Calculated properties

With DFT-r2SCAN, we obtain for zinc thioaluminate (ZnAl2S4) (Fd-3m) a calculated band gap of 2.92 eV. In experiments on it, the band gap is 3.5 eV (single crystal, 300 K, optical absorption edge).